Calculated properties

| Compound | Symmetry | System | Method | Result | experimental value |
|---|---|---|---|---|---|
| rock-salt yttrium antimonide | - | - | hybrid DFT (HSE06) | energy of formation -1.38 eV/atom | formation enthalpy = -50 kcal/mol, or -1.08 eV/atom (NaCl type) |
| Fe₂WO₆ | I4₁22 | - | DFT-PBE | volume 39.7 Å³/atom | Fe2WO6 (Pbcn): volume = 10.59 Å³/atom (diffraction) |
| IrSCl3 | P21 | - | r2SCAN+rVV10 | density 4.54 g/cm³; energy above competing phases 9 meV/atom; cohesive energy 3.57 eV/atom | - |
| TbNiIn₂ | Cmcm | - | DFT-PBE | energy of formation -0.45 eV/atom | - |
| Nb₃V₃RhGa | R3 | - | DFT-PBE | volume 15.5 Å³/atom | - |
| AgVO3 | Pbcm | - | DFT-PBE | density 3.29 g/cm³; energy above competing phases 12 meV/atom; cohesive energy 5.14 eV/atom | AgVO3 (orthorhombic): density = 5200 kg/m³, or 5.2 g/cm³ |
| CaH2 | Fm-3m | - | DFT-PBE | calculated least direct gap 2.91 eV | - |
| Y3InB | Pm-3m | (210) surface | DFT (r2SCAN) | surface energy 1.22 J/m2 | - |
| Ba₃TiRe₂O₉ | Amm2 | - | r2SCAN+U | largest atomic moment 1.15 μB; magnetisation 0.00 T; lead of parallel spins over the best other order -391 meV per magnetic atom | - |
| NaCaYF₆ | P312 | - | hybrid DFT (HSE06) | calculated band gap 9.16 eV | - |
| Ca₂CuFeO₄ | Imma | - | r2SCAN+rVV10 | volume 13.8 Å³/atom | - |
| BaYbCdSb₂ | Cmc2₁ | - | DFT (r2SCAN) | shear modulus 24.3 GPa; Young's modulus 60 GPa | - |
| RbNaBe₂As₂ | P3̄m1 | - | DFT (r2SCAN) | volume 21.4 Å³/atom | - |
| LuYBi₂ | R3̄m | - | DFT (r2SCAN) | density 9.22 g/cm³; energy above competing phases 1 meV/atom; cohesive energy 4.27 eV/atom; states at Fermi level 0.11 per eV per atom | - |
| RbGaS₃ | P2₁/c | - | DFT (r2SCAN) | mass that the first step takes up as O2 8.5 % | - |
| NaBC₅ | Pm | - | DFT (r2SCAN) | density 2.02 g/cm³ | - |